First-principles data

* KP (P212121), holes: r2SCAN+SOC Seebeck coefficient S at T = 600 K and doping concentration 1e+18 cm⁻³ 675 μV/K, Seebeck coefficient S at T = 600 K and doping concentration 1e+19 cm⁻³ 477 μV/K, Seebeck coefficient S at T = 600 K and doping concentration 1e+20 cm⁻³ 284 μV/K, Seebeck coefficient S at T = 600 K and doping concentration 1e+21 cm⁻³ 126 μV/K
* monoclinic MnV<sub>2</sub>Se<sub>2</sub>S<sub>2</sub> (C2/m, No. 12), at a temperature of 600 K: r2SCAN meta-GGA phonon frequency below which 50% of the heat is carried for a grain size of 100 nm 70 1/cm, phonon frequency below which 90% of the heat is carried for a grain size of 100 nm 208 1/cm
* hexagonal Al<sub>5</sub>C<sub>3</sub>N (P6<sub>3</sub>mc, No. 186): r2SCAN meta-GGA mean α<sub>L</sub> (1300 K) 7.9 ppm/°C
* Cs2K2TeO5 (P42/mnm): r2SCAN meta-GGA (remark: without LO-TO splitting) highest Γ-point phonon frequency 705 1/cm
* SrIr2In2 (I4/mmm): PBEsol+SOC intrinsic resistivity at 300 K 23.0 μΩ·cm
* rhombohedral La<sub>2</sub>MgNiO<sub>6</sub> (R-3, No. 148), at a temperature of 300 K: r2SCAN+U lattice thermal conductivity along the a axis within a single 100 nm grain 2.5 W/(m·K), κ<sub>L</sub> ∥ b (within one 100 nm grain) 2.5 W/(m·K), κ<sub>L</sub> ∥ c (within one 100 nm grain) 3.0 W/(m·K)
* hexagonal La<sub>3</sub>MgAlS<sub>7</sub> (P6<sub>3</sub>, No. 173): r2SCAN meta-GGA average vibrational frequency of the lanthanum atoms 105 1/cm, average vibrational frequency of the magnesium atoms 249 1/cm, average vibrational frequency of the aluminum atoms 337 1/cm, average vibrational frequency of the sulfur atoms 228 1/cm
* Hf6VSb2 (P-62m): r2SCAN meta-GGA electronic density of states N(E<sub>F</sub>) with SO coupling 0.63 per eV per atom
* rhombohedral CdGaSbSe (R3m, No. 160), valence-band holes: r2SCAN+SOC (remark: The undoped crystal's own electrons and holes change the coefficient by 10 μV/K or more up to 10¹⁸ per cm³ at 600 K and up to 10¹⁸ at 900 K, and the second set's often at heavier doping and lower temperature too. Those values hang on the gap, and on giving electrons and holes the same relaxation time. r2SCAN usually makes a gap too narrow. HSE06 gives these bands a gap of 0.74 eV) Seebeck coefficient S at T = 300 K and doping concentration 1e+18 cm⁻³ 303 μV/K, Seebeck coefficient S at T = 300 K and doping concentration 1e+19 cm⁻³ 138 μV/K, Seebeck coefficient S at T = 300 K and doping concentration 1e+20 cm⁻³ 61 μV/K
* orthorhombic La<sub>2</sub>SnS<sub>5</sub> (Pbam, No. 55), valence-band holes: r2SCAN+SOC (remark: The undoped crystal's own electrons and holes change the coefficient by 10 μV/K or more up to 10¹⁸ per cm³ at 300 K, up to 10¹⁹ at 600 K and up to 10²⁰ at 900 K, and the second set's often at heavier doping and lower temperature too. Those values, of which some even have their sign reversed, hang on the gap, and on giving electrons and holes the same relaxation time. r2SCAN usually makes a gap too narrow. HSE06 gives these bands a gap of 0.60 eV) maximum S²σ/τ at 300 K 8.1 ×10¹⁰ W/(m K² s), maximum S²σ/τ at 600 K 19 ×10¹⁰ W/(m K² s), maximum S²σ/τ at 900 K 28 ×10¹⁰ W/(m K² s)
* ortho-II Ba<sub>4</sub>Y<sub>2</sub>Cu<sub>6</sub>O<sub>13</sub>: r2SCAN meta-GGA ∂P<sub>a</sub>/∂T at constant strain at 300 K 4.0 MPa/K, thermal pressure slope ∂P<sub>th</sub>/∂T along b at 300 K 4.5 MPa/K, ∂P<sub>c</sub>/∂T at constant strain at 300 K 4.2 MPa/K
* orthorhombic WPt<sub>2</sub> (Immm, No. 71): r2SCAN meta-GGA superconducting pairing gap 0.20 meV, relative variation of the superconducting energy gap Δ 140 %, λ<sub>L</sub> 40 nm, superconducting coherence length 420 nm, electronic specific heat coefficient γ including electron-phonon enhancement 6.1 mJ/(K² mol of formula units), spin-summed density of states at the Fermi energy 0.57 per eV per atom
* rhombohedral Mg<sub>2</sub>NbVO<sub>6</sub> (R3, No. 146): HSE06 hybrid DFT optical dielectric constant 4.40, refractive index n 2.10, n<sub>max</sub> − n<sub>min</sub> 0.021, below-bandgap Fresnel reflectance 0.126, high-frequency polarizability α<sub>∞</sub> 13.4 Å³ per formula unit
* tetragonal Cu<sub>2</sub>MgTiSe<sub>4</sub> (I-42m, No. 121), valence-band holes: r2SCAN+SOC (remark: The undoped crystal's own electrons and holes change the coefficient by 10 μV/K or more up to 10¹⁸ per cm³ at 600 K and up to 10¹⁹ at 900 K, and the second set's often at heavier doping and lower temperature too. Those values hang on the gap, and on giving electrons and holes the same relaxation time. r2SCAN usually makes a gap too narrow. HSE06 gives these bands a gap of 1.71 eV) Seebeck coefficient S at T = 600 K and doping concentration 1e+18 cm⁻³ 768 μV/K, Seebeck coefficient S at T = 600 K and doping concentration 1e+19 cm⁻³ 583 μV/K, Seebeck coefficient S at T = 600 K and doping concentration 1e+20 cm⁻³ 385 μV/K, Seebeck coefficient S at T = 600 K and doping concentration 1e+21 cm⁻³ 193 μV/K
* rhombohedral Ge<sub>3</sub>As<sub>2</sub>Te<sub>6</sub> (R3m, No. 160): r2SCAN+rVV10 V/N 27.6 Å3/atom
* BaGa2SiS6 (P1): r2SCAN meta-GGA theoretical E<sub>g</sub> 3.24 eV; vs experiment: BaGa2SiS6 (alloy, R3): band gap 3.75 eV